DFT results

Crystal, Space group, System, Functional, Result, experimental value
ScInGaN3, P3m1, "(11-20) surface, 6.3 Å film", RPBE, E_vac − E_CBM 4.08 eV, -
CdSb (cadmium antimonide), Pbca, "(001) facet, t_film = 8.5 Å", r²SCAN, E_vac − E_CBM 3.69 eV, -
pyrite-type tin dioxide, Pa-3, -, r²SCAN+rVV10, bulk elastic modulus 237 GPa, "bulk modulus 307 GPa (powder, diamond-anvil X-ray diffraction)"
LuScSi2O7, C2, "neutral H_i center, cell size N_atoms = 33", r²SCAN, maximum site-projected spin moment 0.287 Bohr magnetons, -
HfTi2, C2/m, "(010) surface, 9.2 Å film", GGA-PBE, surface energy γ 1.82 J/m2, -
NiCuAl3, P-3m1, "Li_Cu center, 1 of 6 replaced", LDA, mean density of states in a window of roughly ±0.4 eV centred on EF 0.208 states/eV per atom, -
InGa3Al2N6, Cm, "neutral V_N center (site 5 of 6), 36-atom cell, μi = μi(pure element)", LDA, ΔEf 3.92 eV, -
PdAuSn8, C222, "(100) facet, t_film = 9.9 Å", LDA, surface energy γ 0.96 J/m2, -
ordered Sc0.5Al0.5N, P3m1, "neutral O_i center, 36-atom cell, μi = μi(pure element)", MACE-MPA-0 (machine-learned potential), ΔEf -0.46 eV, -
WSnTe3Se, C2/m, -, optB88-vdW, formation energy -0.07 eV/atom, -
Sc2InN3, P-3m1, "(10-10) facet, t_film = 11.2 Å", r²SCAN, E_vac − E_CBM 3.28 eV, -
WMoS3Se, P3m1, "Nb_W center, 1 of 4 replaced", r²SCAN+D3(BJ), a 3.227 Å; c lattice constant 12.37 Å; average distance from the dopant site to its 6 nearest neighbors 2.446 Å; per-atom volume change ΔV/V0 0.363 %, -